DFT results

Formula	Space group	Case	Theory	Remark	Result	experiment
GaAl4SbAs4	Imm2	-	PET-OMAD-S (machine-learned potential)	-	bulk modulus B 63 GPa	-
Ga5N2P2As	Imm2	uniaxial [010] strain of -1%	PBEsol	-	effective mass of electrons 0.07 m_0	-
BaPdZn3	Pm-3m	at 6 gigapascals	PBEsol	-	DOS within ~0.2 eV of E_F 0.519 states/eV per atom	-
Mg2AgAl	P63/mmc	lattice parameters set to Mg2CuAl values	HSE06	-	DOS within ~0.2 eV of E_F 0.210 states/eV per atom	-
CdHg3BeSe5	Imm2	-	PBEsol	-	ΔE_f -0.34 eV/atom	-
V4MnRu	P4/mmm	-	MACE-MPA-0 (machine-learned potential)	-	G_VRH 107.6 GPa; Hill Young's modulus E_H 282.6 GPa; C11 416.0 GPa; C12 160.2 GPa; C13 175.9 GPa; C33 413.0 GPa	-
Cd2Ga2Sn3	P-1	P-1 configuration, 50% heteroatomic pairs	HSE12	-	DOS within ~0.4 eV of E_F 0.358 states/eV per atom	-
Y4Bi2Se9	P-1	on the lattice of Bi2Sb4Se9	HSE06+D3(BJ)	-	calculated energy band gap 2.26 eV	-
ordered Mo0.25W0.75S2	Imm2	uniaxial [100] strain of -1%	GFN1-xTB (tight binding)	-	hole effective mass (harmonic mean over directions) 1.006 m_0	-
V4ZrC4	I4/m	-	PET-MAD-S 1.6 (machine-learned potential)	-	V/N 10.7 Å³ per atom	-
cobalt metal	Fm-3m	-	AM05	-	V/N 10.3 Å³ per atom	volume = 11.17 Å³/atom (diffraction)
Ti3NbCoAl5	P4mm	uniaxial [001] strain of -3%	HSE06	-	DOS within ~0.2 eV of E_F 0.418 states/eV per atom	-
Co6NiTa2Sn2	P3m1	-	BEEF-vdW	-	calculated energy band gap 0.00 eV	-
CrTi2HfN4	R3m	-	PBEsol	-	V/N 9.6 Å³ per atom	-
SnCd5SeTe5	Pm	-	r2SCAN	-	ρ 5.993 g/cm^3; mean NN distance 2.801 Å; unit-cell parameter a 7.820 Å; b-axis lattice constant 4.392 Å; c 11.65 Å; conventional-cell β 104.6 degrees	-
B2 caesium bromide	-	(110)-plane biaxial strain: -0.8%	GW (G0W0 from r2SCAN)	-	calculated lowest direct bandgap 6.990 eV	unstrained CsBr (Pm-3m): band gap = 7.3 eV
LiScHf2O6	R3	-	PBEsol	doubtful	hole effective mass (harmonic mean over directions) 3.378 m_0	-
low cristobalite (silicon dioxide)	-	applied [001]–[110] shear of +4.5%	r2SCAN	-	hole effective mass (harmonic mean over directions) 1.887 m_0; ΔE vs. the undeformed cell 6.937 meV/atom; stress in shear 3.412 GPa	-
Mg5Au3	Cmmm	-	LDA	-	calculated energy band gap 0.00 eV	-
ordered In0.5Ga0.5Sb	P3m1	-	PBEsol	-	lowest q = 0 optical phonon frequency ν_opt (minus sign if imaginary) 31.50 cm⁻¹	-
yttrium sesquisulfide	P-3m1	-	PBEsol	-	C33 84.72 GPa; C44 44.19 GPa; VRH Poisson's ratio 0.384; longitudinal wave velocity of the polycrystalline aggregate 4.901 km/s; polycrystalline transverse sound velocity 2.126 km/s; Debye temperature (elastic) 253.0 K	-
Y5CoAg4	P4/mmm	-	r2SCAN	-	total magnetic moment per atom 0.09 μB/atom	-
rutile tantalum(IV) oxide	-	uniaxial [100] strain of +1.5%	PBEsol	-	DOS within ~0.2 eV of E_F 0.395 states/eV per atom; ΔE vs. the undeformed cell 1.202 meV/atom; σ (uniaxial, tension positive) 2.357 GPa	-
Mg2Cd2S3Se	R-3m	-	SevenNet-0 (machine-learned potential)	-	G_VRH 26.90 GPa; Hill Young's modulus E_H 71.37 GPa; frequency of the highest optical mode at Γ in the computed cell 316.7 cm⁻¹; VRH Poisson's ratio 0.326; longitudinal wave velocity of the polycrystalline aggregate 4.732 km/s; polycrystalline transverse sound velocity 2.402 km/s	-
Na2ThAs2	P-3m1	on the lattice of Na2ThP2	PBEsol	-	G_VRH 29.93 GPa; Hill Young's modulus E_H 77.78 GPa; C11 114.5 GPa; C12 45.79 GPa; C13 45.52 GPa	-
In4Al3As4P3	R3m	at 3 gigapascals	r2SCAN	-	hole effective mass (harmonic mean over directions) 0.237 m_0	-
Ti5Co4Ag	P4/mmm	-	EAM (force field)	doubtful: it relaxed to a cell whose proportions differ from the given one's by over 8%	G_VRH 39.71 GPa; Hill Young's modulus E_H 108.0 GPa; C11 174.6 GPa; C12 84.94 GPa; C13 124.2 GPa; C33 145.0 GPa	-
Pd2PtNi3	R-3m	-	EAM (force field)	-	V/N 12.8 Å³ per atom	-
Ca4Ga6O12S	I-43m	-	PBEsol	-	median of the optical transition energies 8.495 eV	-
aluminium antimonide	Cmcm	-	PBEsol	-	DOS within ~0.2 eV of E_F 0.334 states/eV per atom; Fermi-surface average of v_F 8.460 10⁵ m/s	-
manganese(II) telluride	P42/mnm	lattice parameters set to ZnTe values	r2SCAN	-	total magnetic moment per atom 2.45 μB/atom	-
LiLu2NbO6	P21/c	(010)-plane biaxial strain: -1.6%	r2SCAN	-	ΔE vs. the undeformed cell 3.168 meV/atom; mean in-plane stress σ_∥ (positive = tensile) -2.783 GPa	-